{"compound": "CuAu-I ordered In0.5Ga0.5As", "system": "biaxially strained by -0.8% in the (001) plane", "method": "hybrid DFT (HSE06)", "calculated bandgap [eV]": 0.70, "experimental value": "In0.5Ga0.5As (alloy, F-43m): band gap = 0.72 eV (polycrystal, 300 K, direct, n = 5e16 to 2.5e18 cm-3, photoconductivity)"}
{"compound": "t-O2Zr", "system": "biaxially strained by -1% in the (001) plane", "method": "vdW-DF-cx", "V/N [Å^3/atom]": 11.0, "experimental value": "unstrained O2Zr (P42/nmc): volume = 11.13 Å³/atom (diffraction)"}
{"compound": "Na2Pb2Cl3I3", "space_group": "P-4m2", "system": "at 1 GPa", "method": "DFT-PBE", "V/N [Å^3/atom]": 40.5}
{"compound": "Zn2SSe", "space_group": "P3m1", "system": "+1.5% uniaxial strain along [11-20]", "method": "AM05", "strain-induced change in total energy [meV per atom]": 1.148, "uniaxial stress σ (positive in tension) [GPa]": 1.249}
{"compound": "orthorhombic Ba2O6TiZr", "space_group": "Pmm2", "system": "at 4 GPa", "method": "DFT-PBEsol", "remark": "doubtful", "hole conductivity effective mass (directional harmonic mean) [mₑ]": 1.196}
{"compound": "Ag2CO3", "space_group": "P21/m", "system": "-0.8% uniaxial strain along [010]", "method": "WC", "strain-induced change in total energy [meV per atom]": 0.248, "uniaxial stress σ (positive in tension) [GPa]": -0.799}
{"compound": "hexagonal Si2TaTi", "space_group": "P-6m2", "system": "under +1.12% shear between [11-20] and [0001]", "method": "DFT-PBEsol", "density of states within about 0.2 eV of the Fermi energy [states/eV per atom]": 0.419, "Fermi velocity averaged over the Fermi surface [10⁵ m/s]": 6.556, "strain-induced change in total energy [meV per atom]": 0.736, "stress in shear [GPa]": 1.396}
{"compound": "cubic Ge6Hf4Ni7", "space_group": "Im-3m", "system": "biaxially strained by +4.5% in the (001) plane", "method": "SevenNet-0 (machine-learned potential)", "V/N [Å^3/atom]": 15.0}
{"compound": "GeSi3O8", "space_group": "C2/m", "system": "+1.5% biaxial strain in the (010) plane", "method": "PET-MAD-S 1.6 (machine-learned potential)", "strain-induced change in total energy [meV per atom]": 5.198, "mean in-plane stress σ∥ (positive = tensile) [GPa]": 6.491}
{"compound": "rhombohedral As7Ga5In2", "space_group": "R3m", "method": "PET-OMAD-S (machine-learned potential)", "remark": "without LO-TO splitting", "top zone-centre optical mode [cm^-1]": 262}
{"compound": "cubic CCr2NSc6", "space_group": "Fm-3m", "method": "DFT-PBE", "heat of formation [eV per atom]": -0.32}
{"compound": "monoclinic Se", "space_group": "C2/m", "method": "PBE+D3(BJ)", "total-energy difference E − E_P3221 [meV per atom]": 98.47}
{"compound": "LaTaO4", "space_group": "P-4m2", "method": "DFT-PBE", "wavenumber of the lowest-lying optical phonon at the Brillouin zone centre (negative if imaginary) [cm^-1]": -213.3}
{"compound": "trigonal ordered GaP0.5Sb0.5", "space_group": "P3m1", "method": "DFT (r2SCAN)", "heat of formation [eV per atom]": -0.27}
{"compound": "MgZn5O6", "space_group": "R3", "system": "-1.5% biaxial strain in the (10-10) plane", "method": "MACE-MPA-0+D3(BJ) (machine-learned potential)", "V/N [Å^3/atom]": 11.9}
{"compound": "rhombohedral AuCoIn4", "space_group": "R-3m", "system": "+2.4% (10-10) biaxial strain, out-of-plane dimension fixed", "method": "DFT-PBE", "density of states within about 0.2 eV of the Fermi energy [states/eV per atom]": 0.640, "strain-induced change in total energy [meV per atom]": 11.57, "mean in-plane stress σ∥ (positive = tensile) [GPa]": 3.263}